Computed values

trigonal Ag3Pt4Ir [P3m1] / DFT (LDA) (remark: doubtful: it includes the strain energy of another functional's geometry) / heat of formation 0.1 eV atom⁻¹
TiCrFe2Ir2Al2 [P-4m2] / SevenNet-l3i5 (machine-learned potential) (remark: not the ground state; without LO-TO splitting) / maximum zone-center phonon frequency (no LO-TO splitting) 332 cm⁻¹
TiIrGa [P63/mmc] / DFT-r2SCAN / D_calc 11.65 g/cc / avg. NN distance rNN 2.572 angstrom / lattice parameter along the a axis 4.376 angstrom / c 5.327 angstrom / Ir-site bond length averaged over the 11 nearest neighbours 2.731 angstrom
rhombohedral V3HfO6 [R-3], under biaxial strain of -0.8% in the (0001) plane / PET-MAD-S 1.6 (machine-learned potential) / E_strained − E_unstrained 1.334 meV per atom / mean biaxial stress (tension positive) -2.202 GPa
orthorhombic Co2FeTi2 [Immm], uniaxial strain ∥ [001]: +1% / SevenNet-l3i5 (machine-learned potential) / volume 14 Å3/atom
monoclinic C4H4N6S2 [C2/c], under 2 GPa pressure / r²SCAN+rVV10 / volume 10 Å3/atom [expt.: C4H4N6S2 (C2/c) at ambient pressure: volume 11.82 Å³/atom (293 K, diffraction)]
triclinic tungsten thiotetrabromide [P-1] / r²SCAN+rVV10 / photon energy at which the absorption coefficient reaches 10 μm⁻¹ 1.686 eV / reflectance (589 nm) 28.46 % / n(589 nm) 2.805 / extinction coefficient κ (λ = 589 nm) 1.098 / n(193 nm) 1.966 / extinction coefficient κ (λ = 193 nm) 0.921
monoclinic ordered In1.25Ga0.25Al0.5NAs [Pm] / DFT-r2SCAN / As-site bond length averaged over the 4 nearest neighbours 2.475 angstrom